Formula  Space group  Case  measured  Theory  Remark  Result
ScAgGeO₄  No. 82  -  -  MACE-MPA-0 (machine-learned potential)  -  ΔE_f -2.07 eV atom⁻¹
ZnPtTi  No. 63  -  -  HSE  -  average DOS within approximately ±0.2 eV of the Fermi level 0.255 states/eV per atom; shear modulus (VRH average) 53.39 GPa; Young's modulus (Voigt–Reuss–Hill average) 145.2 GPa; ν_H 0.360; polycrystalline P-wave velocity 4.687 km/s; aggregate shear-wave velocity V_S 2.192 km/s
CdZn3STe3  R3m  -  -  r²SCAN  -  unit-cell edge length a 8.529 Å; c 10.54 Å; theoretical density 5.429 g/cc; ⟨d_NN⟩ 2.516 Å
HfCu5Al  P4/mmm  -  -  HSE  -  average DOS within approximately ±0.2 eV of the Fermi level 0.241 states/eV per atom
ordered ZnS₀.₄Se₀.₂Te₀.₄  No. 8  -2% biaxial strain parallel to (001)  -  SevenNet-0 (machine-learned potential)  -  elastic strain energy 4.168 meV atom⁻¹; average in-plane stress (tensile positive) -1.376 GPa
Mg3ZnO4  P3m1  -  -  GGA-PBEsol  -  calculated band gap 2.05 eV
SnTiZrS₆  No. 156  -  -  mTASK  doubtful: the differences between the cells may be largely numerical noise or rounding  calculated smallest valence-to-conduction band gap at the same k-point 1.231 eV
Al₄Ti₂Sc  No. 139  -  -  HSE  -  incompressibility 107 GPa
NiCuBa₂Ge₆  No. 38  -  -  HSE  -  ΔE_f -0.40 eV atom⁻¹
ordered KMgP₀.₅Sb₀.₅  No. 99  -  -  GGA-PBEsol  doubtful  static dielectric constant 12.4
InKRb₂Br₄  No. 10  -  -  rMS-RPBEl  doubtful  harmonic mean of the directional hole effective masses 2.930 m₀
AuCs₅O₂Te  No. 123  -  -  GAM  -  stiffness matrix element C33 35.85 GPa; stiffness matrix element C44 4.15 GPa; ν_H 0.328; polycrystalline P-wave velocity 2.373 km/s; aggregate shear-wave velocity V_S 1.201 km/s; Debye temperature Θ_D from the average sound velocity 115.0 K
wurtzite zinc(II) selenide  -  -  ZnSe (F-43m): electronic permittivity = 6.1 (300 K), refractive index = 2.4 (at 2500 nm)  GGA-PBEsol  doubtful  average high-frequency dielectric constant 7.242; orientationally averaged refractive index in the long-wavelength limit 2.691
Ga₅InP₆  No. 146  -  -  revM11  -  calculated band gap 6.30 eV
SnMgPb₂Te₄  No. 166  -  -  PBE0  -  mean atomic volume 31.9 Å3/atom
chalcopyrite ZnGeSb₂  -  -  -  GGA-PBEsol  -  shear modulus (VRH average) 27.65 GPa; Young's modulus (Voigt–Reuss–Hill average) 70.48 GPa; stiffness matrix element C11 77.78 GPa; stiffness matrix element C12 39.32 GPa; stiffness matrix element C13 39.27 GPa; stiffness matrix element C33 77.70 GPa
ordered Ni₂Sn₀.₅Si₀.₅O₄  No. 216  at 2 GPa  -  r2SCAN+rVV10  -  net magnetization 0.57 μB per atom
Zn3Sn3Sb4P2  Cm  -  -  r2SCAN+SOC  doubtful: it includes the strain energy of another functional's geometry  formation energy referenced to the R3m phases of ZnSnP₂ and ZnSnSb₂ 27.44 meV atom⁻¹
Pt3Cd  Pm-3m  -  -  rSCAN  -  mean atomic volume 16.1 Å3/atom
carbon disulphide (CS₂)  No. 167  -  CS2 (Cmce): highest zone-centre phonon = 1530 cm⁻¹ (ATR infrared)  r2SCAN+D3(BJ)  without LO-TO splitting  ω_max(Γ) 1582 cm^-1
Nb₃B₄  No. 71  -0.8% biaxial strain parallel to (100)  -  GGA-PBEsol  without LO-TO splitting  ω_max(Γ) 784 cm^-1
HgCd₃Zn₂O₆  No. 1  -  -  GGA-PBEsol  -  ΔE_f -1.02 eV atom⁻¹
Ni₂V₃  No. 139  -  -  r²SCAN  -  lowest zone-centre optic mode frequency (negative when imaginary) 114.8 cm^-1
VSiC₂  No. 31  -  -  LAK  doubtful: a missing or small moment may come from starting with too little spin, or none  average DOS within approximately ±0.2 eV of the Fermi level 0.569 states/eV per atom